Task: estimate the r²SCAN+D4 result for zircon-type YVO4.
Answer: formation energy -3.33 eV per atom

Task: estimate the BLYP result for NiAs-type NiS.
Answer: isotropic shear modulus 17.3 GPa, isotropic Young's modulus 48.9 GPa, isotropic Poisson's ratio 0.411, elastic constant C11 138 GPa, elastic constant C12 82.7 GPa and elastic constant C13 58.5 GPa

Q: What does PBE+D3 give for CsCl-type TlI (space group Pm-3m)?
A: The theoretical least direct gap is 1.96 eV.
In experiments on TlI (Cmcm), the band gap is 2.79 eV.

Q: What does HLE17 give for NaCl-type DyAs (r2SCAN-optimized structure) (remark: 4f levels left out)?
A: The theoretical band gap is 0.00 eV.

Q: What does vdW-DF3-opt2 give for Cs2AgF4 (space group Cmce)?
A: The spin moment of Ag is 0.42 μB.

Task: estimate the revPBE result for Ni2ZrAl (space group Fm-3m).
Answer: volume 14.6 Å³ per atom

Q: What does BLYP give for euclase (BeAlSiO4(OH))?
A: The theoretical band gap is 5.43 eV.

Q: What does HSE06 hybrid DFT give for B2 YAu (space group Pm-3m)?
A: The lattice constant a is 3.592 Å.
As measured, it has a = 3.559 Å (diffraction).

Task: estimate the BLYP result for L12 Pd3Sn (space group Pm-3m).
Answer: volume 17.6 Å³ per atom
As measured, it has a volume of 15.61 Å³/atom (diffraction).

Q: What does optB88-vdW give for LaB6 (space group Pm-3m)?
A: The volume is 10.2 Å³ per atom.
Experiment gives it a volume of 10.26 Å³/atom (diffraction).

Task: estimate the r²SCAN+rVV10 result for halite (NaCl).
Answer: longitudinal speed of sound 4.88 km/s, transverse speed of sound 2.84 km/s and Debye temperature 333 K
In experiments on NaCl (Fm-3m), the longitudinal speed of sound is 4.528 km/s (rock salt, 297 K, Hill average from single-crystal constants, resonance), the transverse speed of sound is 2.58 km/s (298 K, isotropic medium value) and the Debye temperature is 321 K (from elastic constants at 4.2 K).

Q: What does QSGW with the vertex give for HgIn2Te4 (space group I-42m) (on the r2SCAN+rVV10 structure)?
A: The theoretical least direct gap is 1.43 eV.
As measured, HgIn2Te4 (I-42m) has a band gap of 0.9 eV (defect stannite, single crystal, 300 K, direct, E perpendicular to c, electroreflectance).

Q: What does vdW-DF2 give for Ca5(PO4)3F (space group P63/m)?
A: The formation energy is -3.21 eV per atom.
As measured, Ca5(PO4)3F (P63/m) has a formation enthalpy of -13744 kJ/mol for Ca10(PO4)6F2 (fluoroapatite, single crystal, 298 K).

Q: What does B3LYP give for CsCeCdSe3 (space group Cmcm)?
A: The formation energy is -1.67 eV per atom.

Q: What does SCAN give for pyrope garnet Mg3Al2Si3O12 (remark: without LO-TO splitting)?
A: The highest zone-center phonon is 1073 cm⁻¹.

Q: What does vdW-DF3-opt2 give for NdFeO3 (space group Pnma)?
A: The lattice constant a is 5.639 Å, the lattice constant b is 7.732 Å and the lattice constant c is 5.420 Å.
When NdFeO3 (Pnma) is measured, a = 5.579 Å (polycrystal, 295 K, powder XRD, on the paper's own axes).

Q: What does optB88-vdW give for mullite-type Bi2Ga4O9?
A: The volume is 13.4 Å³ per atom.
In experiments on it, the volume is 12.95 Å³/atom (300 K, diffraction).

Task: estimate the PBE+D3 result for NaV2O4 (space group C2/c).
Answer: volume 11.4 Å³ per atom
When it is measured, the volume is 11.58 Å³/atom (293 K, diffraction).

Task: estimate the DFT (PBE) result for NaMnF3 (space group Pnma) (remark: in its own antiferromagnetic order).
Answer: magnetic moment 0.00 μB per atom

Q: What does vdW-DF-cx give for CsSbSe2 (space group P21/c)?
A: The volume is 34.6 Å³ per atom.
Measurements on CsSbSe2 (P21/c) find a volume of 35.65 Å³/atom (diffraction).

Q: What does r²SCANh give for Bi2ZnB2O7 (space group Pba2)?
A: The lattice constant a is 10.810 Å, the lattice constant b is 10.998 Å and the lattice constant c is 4.888 Å.
In experiments on it, a = 10.823, b = 11.016, c = 4.884 Å (293 K, diffraction, on the paper's own axes).

Task: estimate the optB86b-vdW result for LaAuSb2 (space group P4/nmm).
Answer: lattice constant a 4.465 Å and lattice constant c 10.409 Å
In experiments on it, a = 4.434, c = 10.472 Å (tetragonal ZrCuSi2 type, powder XRD).

Q: What does DFT-LDA give for KAg2PS4 (space group I-42m)?
A: The lattice constant a is 6.423 Å and the lattice constant c is 8.125 Å.
As measured, it has a = 6.647, c = 8.169 Å (diffraction).

Task: estimate the LAK result for sanmartinite (ZnWO4).
Answer: volume 11.2 Å³ per atom
Experiment gives it a volume of 11.03 Å³/atom (diffraction).

Task: estimate the B3LYP result for YNi2B2C (space group I4/mmm).
Answer: bulk modulus 177 GPa
As measured, YNi2B2C (I4/mmm) has a bulk modulus of 180 GPa (body-centred tetragonal borocarbide, single crystal, resonant ultrasound spectroscopy).

Task: estimate the revPBE result for B3 AlP.
Answer: bulk modulus 80 GPa
In the lab, it shows a bulk modulus of 95 GPa.

Task: estimate the B3LYP result for Pb2O3 (space group P21/c).
Answer: formation energy -0.98 eV per atom
Measurements on it find a formation enthalpy of -491.7 kJ/mol (298 K).

Task: estimate the r²SCANh result for 2H-MoSe2 (space group P63/mmc) (remark: of the electrons alone, at long wavelengths).
Answer: refractive index 3.41 and birefringence 1.54
When it is measured, the refractive index is 4.8 (2H, at 630 nm, Kramers-Kronig reflectivity) and the size of the birefringence is 1.44 (layered, uniaxial, at 1550 nm, optically negative, spectroscopic ellipsometry).

Task: estimate the DD-RSH-CAM with spin-orbit coupling result for Sr-åkermanite (Sr2MgSi2O7) (space group P-421m) (r2SCAN-optimized structure).
Answer: theoretical band gap 8.72 eV
Experiment gives it an optical gap of 7.29 eV (powder, 10 K, host exciton peak in synchrotron VUV excitation spectrum).

Q: What does HSE06 hybrid DFT give for rhombohedral Bi2Te3 (space group R-3m) (on the r2SCAN+rVV10 structure)?
A: The theoretical band gap is 0.85 eV.
As measured, it has a band gap of 0.13 eV (tetradymite-type, 300 K).

Task: estimate the r²SCAN0 result for wurtzite GaN (space group P63mc).
Answer: volume 11.2 Å³ per atom
As measured, GaN (P63mc) has a volume of 11.52 Å³/atom (diffraction).

Task: estimate the DFT-LDA result for Fe3Si (space group Fm-3m).
Answer: isotropic shear modulus 117 GPa, isotropic Young's modulus 307 GPa, isotropic Poisson's ratio 0.311, elastic constant C11 356 GPa, elastic constant C12 228 GPa and elastic constant C13 228 GPa
In the lab, it shows a shear modulus of 88 GPa (experimental value quoted from Rausch and Kayser), a Young's modulus of 203.07 GPa, a C11 of 232 GPa (single crystal, 293 K, ultrasonic) and a C12 of 156 GPa (single crystal, 293 K, ultrasonic).